Computed values

GdIn12Al3F24 (space group Fmmm); r²SCAN (remark: the magnetic order is undecided); largest site-resolved magnetic moment 6.83 μ_B; μ_0M_s 0.11 T
Ti4TaTe4 (space group I4/m); r²SCAN; bulk elastic modulus 48 GPa
KThPt4 (space group F-43m); r²SCAN; net magnetization 0.0 μ_B/atom
Si9O4N7 (space group P21); HSE06; computed smallest direct gap 3.04 eV
Li2PbGeS4 (space group I-42m); HSE06 with spin-orbit coupling; difference between the direct and fundamental band gaps (HSE06+SOC) 0.06 eV; HSE06 band gap reduction due to spin-orbit coupling 0.91 eV
4H-InAs; r2SCAN+rVV10; ΔEf -0.4 eV atom⁻¹; vs expt.: InAs (F-43m): formation enthalpy -58.6 kJ/mol (298 K)
ErHfN2 (space group R-3m); r²SCAN; volume per atom 13 Å^3/atom
La3SiTe2 (space group C2/c); r2SCAN+rVV10; modulus of rigidity (G) 34 GPa; elastic modulus (E) 85 GPa
CaY4GaS4 (space group I4/m), (0 0 1) surface plane; RPBE; N adsorption energy (RPBE) -0.77 eV
Cs2Ge2SiO7 (space group Cc); r2SCAN+rVV10; ΔEf -2.2 eV atom⁻¹
Mg2Zn3Sb4O15 (space group P3c1); HSE06; computed band gap 2.5 eV
Mg2SiO4 (space group Fd-3m), (1 0 0) surface plane; r2SCAN+rVV10; IP 7.8 eV
Si3N4 (space group R-3); r²SCAN; modulus of rigidity (G) 129 GPa; elastic modulus (E) 328 GPa; vs expt.: Si3N4 (P63/m): Young's modulus 315 GPa (ceramic, 298 K, hot-pressed with MgO additive, 0.4% porosity, static modulus, static flexure); Si3N4 (phase not stated): shear modulus 123 GPa
Sr7EuMg8O16 (space group Pm); r2SCAN0; ρ 4.85 g/cm3; decomposition energy ΔEd (compound minus competing phases) 93 meV atom⁻¹
PbO (space group Pnma); DD-r2SCANH with spin-orbit coupling; computed band gap 3.1 eV; vs expt.: PbO (phase not stated): band gap 2.8 eV
NaVO3 (space group Pbcn); HSE06; computed band gap 4.9 eV; vs expt.: NaVO3 (C2/c): band gap 3.1 eV (powder, 295 K, diffuse reflectance)